Compound & Symmetry & System & Functional & Remark & Result & experiment \\
\hline
Ge2As2STe4 & Cm & - & PBE & - & formation energy -0.02 eV per atom & - \\
rock-salt InP & Fm-3m & - & PBE & - & volume 21.2 Å³ per atom & InP (F-43m): volume = 25.03 Å³/atom (diffraction) \\
WSTe & R3m & under 4 GPa & PBE+D3(BJ) & - & lattice constant a 3.288 Å; lattice constant c 18.67 Å; density 9.793 g/cm³; mean distance to the nearest neighbour 2.508 Å; shortest distance from Te to its first shell of neighbours 2.704 Å; longest distance from Te to its first shell of neighbours 2.704 Å & - \\
Ni2In3 & P-3m1 & at 6 GPa & LDA & - & calculated band gap 0.00 eV & - \\
In2Al2AsSb3 & Pmm2 & - & HSE06 & - & calculated band gap 0.98 eV & - \\
GaAlSb2 & P3m1 & - & PBE & - & shear modulus (Hill average) 28.32 GPa; Young's modulus (Hill average) 70.73 GPa; elastic constant C11 89.99 GPa; elastic constant C12 29.96 GPa; elastic constant C13 20.01 GPa; elastic constant C33 102.2 GPa & - \\
CoNiSi4 & R-3m & - & PBE & - & lattice constant a 3.802 Å; lattice constant c 37.40 Å; density 4.893 g/cm³; mean distance to the nearest neighbour 2.301 Å & - \\
InBN2 & R3m & at 5 GPa & optB88-vdW & - & calculated band gap 0.84 eV & - \\
Al3NPAs & P3m1 & - & PBEsol & - & elastic constant C44 36.82 GPa; Poisson's ratio (Hill average) 0.323; Vickers hardness (empirical estimate) 5.734 GPa; longitudinal speed of sound in a polycrystal 6.779 km/s; transverse speed of sound in a polycrystal 3.469 km/s; elastic Debye temperature 444.7 K & - \\
Ag & Fm-3m & - & PBEsol & - & Poisson's ratio (Hill average) 0.367; longitudinal speed of sound in a polycrystal 3.920 km/s; transverse speed of sound in a polycrystal 1.799 km/s; elastic Debye temperature 236.4 K & Poisson's ratio = 0.367 (isotropic), longitudinal speed of sound = 3600 m/s (typical value), transverse speed of sound = 1.6 km/s (0.99 fine), Debye temperature = 225 K (fcc) \\
Zr3Al3C5 & P63/mmc & - & SevenNet-l3i5 (machine-learned potential) & - & formation energy -0.60 eV per atom & - \\
cubic HfO2 & Fm-3m & - & MACE-MPA-0 (machine-learned potential) & - & energy relative to the Pca21 structure 48.26 meV/atom & - \\
SiC & R3m & under 3 GPa & GFN1-xTB (tight binding) & - & density of states within about 0.2 eV of the Fermi level 0.145 states/eV per atom & - \\
Sr2ZrSnO6 & I4/m & (100)-plane biaxial strain: -2.4% & MACE-MPA-0 (machine-learned potential) & - & volume 13.6 Å³ per atom & - \\
CoZnO2 & R-3m & initial symmetry C2/m & PW91 & - & magnetic moment 0.75 μB per atom & - \\
Zn4GeSiO8 & I-4 & strained +1.2% in shear between [001] and [100] & HSE06@PBE & - & calculated smallest direct gap 4.330 eV & - \\
NbReS4 & - & two-dimensional crystal, in-plane ε_xx = ε_yy = +1.6% & PBE & - & hole mass (harmonic mean over directions) 1.645 m_e; energy relative to the unstrained cell 6.935 meV/atom; mean in-plane stress, positive in tension 2.391 N/m & - \\
TiZn & R-3m & - & PW91 & - & density of states within about 0.4 eV of the Fermi level 0.927 states/eV per atom; energy relative to the CsCl type structure 148.4 meV/atom; shear modulus (Hill average) 35.13 GPa; Young's modulus (Hill average) 94.19 GPa; transverse speed of sound in a polycrystal 2.431 km/s; elastic Debye temperature 323.8 K & - \\
CdHgS2 & P3m1 & - & PBEsol & - & volume 25.2 Å³ per atom & - \\
CdZnAsCl & P3m1 & - & SevenNet-0 (machine-learned potential) & doubtful: it includes the strain energy of another functional's geometry & formation energy -0.35 eV per atom & - \\
Ga4InN5 & R-3m & (0001)-plane biaxial strain: -1% & PET-OMat-S (machine-learned potential) & - & volume 10.3 Å³ per atom & - \\
PbGeSSe & Pmn21 & strained +1.5% in shear between [001] and [100] & PBEsol & doubtful & hole mass (harmonic mean over directions) 0.483 m_e & - \\
MnZnTe2 & R3m & - & HSE06 & not the ground state & largest spin moment on one atom 4.417 μB & - \\
MgZnO2 & Pmn21 & (001)-plane biaxial strain: -0.8% & PET-MAD-S 1.6 (machine-learned potential) & - & volume 11.7 Å³ per atom & - \\
Rb2BiCuCl6 & Fm-3m & - & PET-OMat-S (machine-learned potential) & - & volume 29.1 Å³ per atom & - \\
simple cubic Sb & - & - & PBEsol & - & bulk modulus 64 GPa & Sb (trigonal, R-3m): bulk modulus = 42 GPa \\
NaCl-type SnSe & - & - & r2SCAN & - & shear modulus (Hill average) 31.98 GPa; Young's modulus (Hill average) 80.04 GPa; elastic constant C11 137.2 GPa; elastic constant C12 11.91 GPa; elastic constant C44 19.66 GPa; Poisson's ratio (Hill average) 0.252 & SnSe (Pnma): Young's modulus = 26.4 GPa (ultrasonic pulse echo), Poisson's ratio = 0.37 (ultrasonic pulse echo); SnSe (α, Pnma): shear modulus = 16 GPa \\
luzonite-type In3GaAs4 & P-43m & - & PBEsol & - & lattice constant a 5.985 Å; density 5.530 g/cm³; mean distance to the nearest neighbour 2.539 Å & - \\
CdZnMn4O8 & F222 & (001)-plane biaxial strain: +1.5% & PBEsol & - & calculated band gap 0.64 eV & - \\
ReGe2 & C2/m & - & PBEsol & - & shortest distance from Re to another atom 2.551 Å & - \\
In4PSb3 & Pmm2 & - & LDA & - & lowest optical phonon at the zone centre (negative if imaginary) 36.97 cm⁻¹ & - \\
Ti2Nb3CrN6 & Cm & - & WC & - & magnetic moment 0.17 μB per atom & - \\